CeCuSn (P63mc): theory against experiment

### Lattice constant a
| source | value | notes |
|---|---|---|
| DFT-PBEsol | 4.566 Å | calculated |
| lab | 4.584 Å | NdPtSb type (low-temperature alpha), Guinier powder X-ray diffraction |

### Lattice constant c
| source | value | notes |
|---|---|---|
| DFT-PBEsol | 7.302 Å | calculated |
| lab | 7.865 Å | polycrystal, powder X-ray diffraction |
| lab | 7.858 Å | NdPtSb type (low-temperature alpha), Guinier powder X-ray diffraction |

### Net moment
| source | value | notes |
|---|---|---|
| PBE+D3 | 0.292 μB/atom | calculated |
| DFT-PBEsol | 0.295 μB/atom | calculated |
| DFT-r2SCAN | 0 μB/atom | calculated |
| lab | 0.3333 μB | saturation moment per atom, in a saturating field, 5 K, VSM magnetisation at 80 kOe |